Crystal, Symmetry, System, Method, Remark, Result, experiment
Sc2Ge2Se5, P-3m1, -, hybrid DFT (HSE06), -, calculated minimum direct band gap 1.191 eV, -
NiPd, P-3m1, -1.5% uniaxial deformation along [1-100], MEAM (force field), -, volume 13.1 Å^3/atom, -
Pb3HfZr2O9, Cmmm, -, DFT-PBE, doubtful, direction-averaged hole mass mh (harmonic mean) 0.486 m₀, -
Hf4SnGeSi2O16, P-4m2, +1.6% uniaxial deformation along [001], DFT-PBEsol, -, strain energy per atom 2.748 meV atom⁻¹; uniaxial normal stress (compression negative) 4.857 GPa, -
Ca2Cu6P5, I4/mmm, under biaxial strain of -2% in the (001) plane, AM05, -, average DOS within approximately ±0.4 eV of the Fermi level 0.223 states/eV per atom, -
Th, Fm-3m, I4/mmm before relaxation, DFT (LDA), -, volume 29.9 Å^3/atom, volume 32.86 Å³/atom (diffraction)
CdCl2-type MnCl2, -, in the CdCl2 lattice, LDA+U, -, maximum local spin moment 4.628 μ_B, -
Sr2ZrTiO6, Amm2, Amm2 starting geometry, MACE-MPA-0 (machine-learned potential), -, Voigt–Reuss–Hill shear modulus 46.56 GPa; Hill Young's modulus EH 124.0 GPa; Poisson's ratio (Voigt–Reuss–Hill average) 0.332; vL (polycrystal) 6.123 km s⁻¹; transverse wave speed cT in a polycrystalline solid 3.072 km s⁻¹; θD^el 427.6 K, -
WReSe3Te, P3m1, -, PBE+D3(BJ), -, average DOS within approximately ±0.2 eV of the Fermi level 0.414 states/eV per atom; Voigt–Reuss–Hill shear modulus 38.23 GPa; Hill Young's modulus EH 92.73 GPa; C11 156.8 GPa; C12 20.79 GPa; C13 24.22 GPa, -
ordered Hf0.5Zr0.5Si, Pmc21, -, DFT-PBE, doubtful: it includes the strain energy of another functional's geometry, energy difference ΔE with respect to the Pmn21 ordered configuration 0.470 meV atom⁻¹, -
Na2ZnSe2, P21/c, -, DFT-PBE, -, ΔHf -0.94 eV/atom, -
tetragonal HfO2, -, -2.4% uniaxial deformation along [001], DFT-PBEsol, -, volume 10.7 Å^3/atom, unstrained HfO2 (P21/c): volume 11.53 Å³/atom (diffraction)
MgSiO3, Cm, 5 GPa, DFT-PBEsol, -, volume 9.5 Å^3/atom, MgSiO3 (Pbca) at ambient pressure: volume 10.42 Å³/atom (diffraction)
GeSi5, C2/m, -1.5% uniaxial deformation along [010], GFN1-xTB (tight binding), -, volume 22.2 Å^3/atom, -
TiMoC2, R-3m, -1.2% uniaxial deformation along [0001], PET-MAD-S 1.6 (machine-learned potential), -, volume 10.1 Å^3/atom, -
Bi2InGaO6, P-6m2, -, rSCAN, -, direction-averaged hole mass mh (harmonic mean) 1.309 m₀, -